DFT results

monoclinic SbAsS3 (P21/c, #14); r2SCAN+rVV10; volume: 24.9 Å³/atom
tetragonal TaNb8 (I4/mmm, #139), dilute Rh impurity; r2SCAN; heat of solution of Rh: -1.42 eV; heat of solution of Rh at saturation: 0.19 eV; change of volume by one atom of Rh: -5.8 Å³
KNd2CuS4 (Cmcm); r2SCAN+rVV10; hole mass in the lightest direction: 0.57 mₑ; hole mass in the heaviest direction: 5.55 mₑ; distance from the holes' edge to the other spin's: 0.00 eV; holes' distance to the next band at their edge: 0.09 eV
tetragonal LuBi2O4I (P4/mmm, #123); r2SCAN; formation energy: -2.06 eV/atom
tetragonal Ca4Bi2O (I4/mmm, #139), N-on-O substitution; the study of a defect (r2SCAN+rVV10, against HSE06's band edges); defect's formation energy in mid-gap, under the growth that favours it: -0.38 eV
rhombohedral platinum monoboride (R-3m, #166); r2SCAN; computed band gap: 0.00 eV
Cu2CdGeTe3S (Cm); HSE06; magnetic moment: 0.00 μB/atom
K4SnCl6 (R-3c); HSE06; computed band gap: 4.54 eV
hR24-WB3 (R-3m), dilute Ga solute; r2SCAN; heat of solution of Ga: 2.99 eV; heat of solution of Ga at saturation: 2.99 eV; change of volume by one atom of Ga: 1.6 Å³
trigonal bismuth phosphate; r2SCAN+rVV10; volume: 15.0 Å³/atom [experimental value: volume 15.08 Å³/atom (diffraction)]
orthorhombic dysprosium chromite (Pnma, #62); r2SCAN; formation energy: -3.24 eV/atom
tetragonal YPd2Si2 (I4/mmm, #139), (1 1 4) face; PBEsol; surface energy: 1.63 J/m2